Simulation summary

Within PBEsol+SOC, NiPt in Pm-3m, #221 (under 1.5 GPa) is found to have a density of states within about 0.2 eV of the Fermi level of 1.589 states/eV per atom and a mean Fermi velocity of 2.916 10⁵ m/s. Sc2V2GeSi in P4mm was studied in WC, where its density of states within about 0.2 eV of the Fermi level equals 0.936 states/eV per atom, its spin polarisation near the Fermi level equals 4.46 % and its largest spin moment on one atom equals 0.187 μB. Within LAK, NbC in P63/mmc is found to have a density of states within about 0.2 eV of the Fermi level of 0.212 states/eV per atom. Fe2RuGa in Fm-3m, #225 was studied in DFT (PBEsol), where its density of states within about 0.2 eV of the Fermi level equals 1.073 states/eV per atom, its mean Fermi velocity equals 2.221 10⁵ m/s, its spin polarisation near the Fermi level equals -38.69 % and its largest spin moment on one atom equals 2.153 μB. TaMoSe4 in P-6m2, #187 (under biaxial strain of -0.75% in the (0001) plane) was studied in PBE+D3(BJ), where its density of states within about 0.2 eV of the Fermi level equals 0.436 states/eV per atom, its energy relative to the unstrained cell equals 1.724 meV/atom and its mean in-plane stress, positive in tension equals -1.642 GPa. Within r2SCAN meta-GGA, CoAl in C2/m, #12 (ferromagnetically ordered) is found to have a density of states within about 0.2 eV of the Fermi level of 0.620 states/eV per atom, a spin polarisation near the Fermi level of -34.33 % and a largest spin moment on one atom of 0.941 μB. Within DFT (PBE), TiPdSi2 in P2_1/m, #11 (shear strain of +2.4% between the [001] and [010] directions) is found to have a density of states within about 0.2 eV of the Fermi level of 0.330 states/eV per atom. Ag3Al in I4/mmm, #139 was studied in revTPSS, where its density of states within about 0.2 eV of the Fermi level equals 0.313 states/eV per atom and its mean Fermi velocity equals 10.51 10⁵ m/s. Co3NiSi4 in R3, #146 (under biaxial strain of -1% in the (11-20) plane) was studied in DFT (PBEsol), where its density of states within about 0.2 eV of the Fermi level equals 0.382 states/eV per atom, its energy relative to the unstrained cell equals 3.007 meV/atom and its mean in-plane stress, positive in tension equals -4.437 GPa. NiO in Fm-3m (at 10 GPa) was studied in DFT (PBE) (remark: doubtful), where its density of states within about 0.2 eV of the Fermi level equals 0.908 states/eV per atom and its mean Fermi velocity equals 4.206 10⁵ m/s. ZrLi in P4/nmm, #129 was studied in DFT (PBEsol) (remark: doubtful: it relaxed to a cell whose proportions differ from the given one's by over 8%), where its density of states within about 0.2 eV of the Fermi level equals 0.853 states/eV per atom and its mean Fermi velocity equals 2.414 10⁵ m/s. Within r2SCAN meta-GGA, YZnTlC2 in P-4m2 (remark: doubtful) is found to have a density of states within about 0.2 eV of the Fermi level of 0.310 states/eV per atom. CoSi in Fm-3m, #225 was studied in DFT-LDA, where its density of states within about 0.2 eV of the Fermi level equals 0.703 states/eV per atom, its mean Fermi velocity equals 4.519 10⁵ m/s and its energy relative to the P213 structure equals 742.9 meV/atom. Within r2SCAN meta-GGA, Ti2ZrCN2 in I4/mmm, #139 (-4.5% (110) biaxial strain, out-of-plane dimension fixed) is found to have a density of states within about 0.2 eV of the Fermi level of 0.333 states/eV per atom, an energy relative to the unstrained cell of 109.4 meV/atom and a mean in-plane stress, positive in tension of -40.59 GPa. A 2D sheet of NbSSe (uniaxial strain of -0.75% in the sheet plane, transverse to the shortest primitive vector) was studied in DFT (PBE), where its density of states within about 0.2 eV of the Fermi level equals 0.928 states/eV per atom, its energy relative to the unstrained cell equals 0.430 meV/atom and its uniaxial stress, positive in tension equals -0.619 N/m. HfZn2Ge in P4/mmm was studied in DFT (PBEsol), where its density of states within about 0.2 eV of the Fermi level equals 0.358 states/eV per atom and its mean Fermi velocity equals 7.284 10⁵ m/s. Within DFT-LDA, MnTe in P6_3/mmc, #194 (remark: doubtful) is found to have a density of states within about 0.2 eV of the Fermi level of 0.526 states/eV per atom. HfTi3N4 in R-3m was studied in DFT (PBEsol), where its density of states within about 0.2 eV of the Fermi level equals 0.389 states/eV per atom. Within revPBE, CoNiGeSi in P21 (+2% biaxial strain in the (001) plane) is found to have a density of states within about 0.2 eV of the Fermi level of 0.515 states/eV per atom. Cu2In in P6_3/mmc, #194 (in the Au2In lattice) was studied in DFT-LDA, where its density of states within about 0.2 eV of the Fermi level equals 0.330 states/eV per atom. Ni3Au in R-3m, #166 (shear strain of +0.75% between the [1-100] and [11-20] directions) was studied in DFT-LDA, where its density of states within about 0.2 eV of the Fermi level equals 1.575 states/eV per atom, its mean Fermi velocity equals 2.224 10⁵ m/s, its spin polarisation near the Fermi level equals -75.60 % and its largest spin moment on one atom equals 0.647 μB. FeB in Pnma, #62 was studied in WC, where its density of states within about 0.2 eV of the Fermi level equals 0.751 states/eV per atom, its spin polarisation near the Fermi level equals -69.98 % and its largest spin moment on one atom equals 1.261 μB. When it is measured, the ordered moment is 1.1 μB (for Fe, 4 K, magnetisation). Within DFT-LDA, Co3Pt2Cu3 in P4mm, #99 is found to have a density of states within about 0.2 eV of the Fermi level of 0.913 states/eV per atom, a spin polarisation near the Fermi level of -51.52 % and a largest spin moment on one atom of 1.644 μB. PdAu in R-3m (+1% biaxial strain in the (0001) plane) was studied in PW91, where its density of states within about 0.2 eV of the Fermi level equals 0.632 states/eV per atom and its mean Fermi velocity equals 5.116 10⁵ m/s.